Computed values

Within r2SCAN meta-GGA, beta-Rb2C2O4 is found to have a volume per atom of 16.1 Å³/atom. As measured, it has a volume of 16.09 Å³/atom (diffraction).
Within r2SCAN+rVV10, monoclinic ordered MgSnSb0.5P1.5 (C2, no. 5) is found to have a volume per atom of 26.9 Å³/atom.
monoclinic Sb4O5Cl2 (P21/c, no. 14) was studied in r2SCAN+rVV10, where its volume per atom equals 19.4 Å³/atom. When it is measured, the volume is 19.51 Å³/atom (293 K, diffraction).
tetragonal hafnium zirconium silicide HfZr2Si2 (P4/mbm, no. 127) was studied in r2SCAN meta-GGA, where its volume per atom equals 18.5 Å³/atom.
Within r2SCAN meta-GGA, CuGaSeS (Pmm2) is found to have a volume per atom of 20.1 Å³/atom.
orthorhombic calcium magnesium silicide CaMgSi (Pnma, no. 62) was studied in r2SCAN meta-GGA, where its volume per atom equals 22.8 Å³/atom. Experiment gives it a volume of 22.93 Å³/atom (296 K, diffraction).
hexagonal cadmium sulfide CdS (P6222, no. 180) was studied in HSE06+D3, where its volume per atom equals 21.6 Å³/atom. When CdS (F-43m) is measured, the volume is 24.81 Å³/atom (diffraction).
spinel MnFe2O4 (Fd-3m) was studied in r2SCAN+U, where its volume per atom equals 11.1 Å³/atom. In the lab, MnFe2O4 (Fd-3m) shows a volume of 10.96 Å³/atom (diffraction).
κ-Ga2O3 (Pna21) was studied in r2SCAN meta-GGA, where its volume per atom equals 10.2 Å³/atom. In the lab, Ga2O3 (C2/m) shows a volume of 10.44 Å³/atom (273 K, diffraction).
GeO (P212121) was studied in r2SCAN+rVV10, where its volume per atom equals 14.8 Å³/atom.
Within r2SCAN+rVV10, hexagonal Hf-Sn compound Hf5Sn3 (P63/mcm, no. 193) is found to have a volume per atom of 21.6 Å³/atom. In the lab, Hf5Sn3 (P63/mcm) shows a volume of 22.19 Å³/atom (diffraction).
Ba3Zr2O7 (I4/mmm) was studied in B3LYP, where its volume per atom equals 16.4 Å³/atom.